Simulation summary

Compound  Space group  Method  Result  experiment
HgF2  Fm-3m  DFT-PBE  average volume per atom 15 Å³/atom  volume = 14.17 Å³/atom (diffraction)
PdBaS2  Cmcm  r²SCAN+rVV10  E_f -1.4 eV/atom  -
CoO  P1  r²SCAN+U  average volume per atom 10 Å³/atom  CoO (Fm-3m): volume = 9.68 Å³/atom (diffraction)
LaSbTe  Pnma  DFT-r2SCAN  net magnetic moment μ 0.0 Bohr magnetons per atom  -